Computed values

Compound, Symmetry, Case, Theory, Theoretical energy band gap [eV], experiment
monoclinic CsH2PO4, "P2_1/m, No. 11", "[001], [010] shear strain component = +2.25%", LDA, 5.15, -
SnPb2Se2Te, "Immm, No. 71", -, HSE06, 0.17, -
monoclinic InSe, -, +2.25% axial strain in the [010] direction, PBE0@PBE, 1.62, unstrained InSe (γ (InSe-I)): band gap 1.27 eV (298 K)
K3W4O12, Im-3m, at 12 GPa, LDA, 0.00, -
β-Si3N4, P63/m, at 7.5 GPa, LDA, 4.24, Si3N4 (amorphous) at ambient pressure: band gap 5.0 eV (stoichiometric)
HfTi4N5, Immm, +2.4% shear strain between [010] and [001], PBEsol, 0.00, -
ordered Sn0.25Si0.75C, "P3m1, No. 156", biaxially strained by +3% in the (0001) plane, GW (G0W0@PBE), 2.03, -
Ruddlesden-Popper TiSr2O4, "I4/mmm, No. 139", biaxially strained by +2% in the (110) plane, HSE06, 3.39, "unstrained TiSr2O4 (I4/mmm): band gap 3.52 eV (powder, 295 K, diffuse reflectance)"
GeSi7C8, P3m1, -, GLLB-SC, 3.14, -
wurtzite InN, P63mc, -, r²SCANh, 0.68, "band gap 0.7 eV (300 K, direct)"
hexagonal TiBaS3, "P6_3/mmc, No. 194", "ε = +1% along [1-100], all other strain components zero", PBE, 0.00, unstrained TiBaS3 (P63/mmc): band gap 0.35 eV (lowest absorption edge in polarised infrared transmission)
Ga2Zn3Pt3, "Pmm2, No. 25", -, r²SCAN, 0.00, -